First-principles data

[r²SCAN+rVV10] Ne2Tl2Ca7O8 (P-3m1): mean atomic volume = 16.1 Å³ per atom
[r2SCAN] CuFe₂TaO₆ (R3): mean atomic volume = 10.7 Å³ per atom
[PBE+D3] CuBr (R3m): mean atomic volume = 19.5 Å³ per atom; vs measured: CuBr (F-43m): volume 23.03 Å³/atom (diffraction)
[r2SCAN] LiTaTeO6 (P-421m): mean atomic volume = 11.5 Å³ per atom
[r²SCAN+rVV10] Ti₆Os₂Zn (I4/mmm): mean atomic volume = 15.5 Å³ per atom
[r²SCAN+D4] SiBr4 (P21/c): mean atomic volume = 34.1 Å³ per atom; vs measured: volume 33.91 Å³/atom (147 K, diffraction)
[r²SCAN+rVV10] SrSeO₃ (P2₁/m): mean atomic volume = 15.0 Å³ per atom; vs measured: volume 15.29 Å³/atom (295 K, diffraction)
[r2SCAN] ScFeH4 (Cmcm): mean atomic volume = 7.1 Å³ per atom
[PBE] KMoF₄ (Immm): mean atomic volume = 17.2 Å³ per atom
[r2SCAN] Cs₃Er₂Sb₃ (Pmmn): mean atomic volume = 44.3 Å³ per atom
[r²SCAN+rVV10] Rb₂CaTa₂O₇ (I4/mmm): mean atomic volume = 14.6 Å³ per atom
[r²SCAN+U] NaMn₂F₆ (R3): mean atomic volume = 12.9 Å³ per atom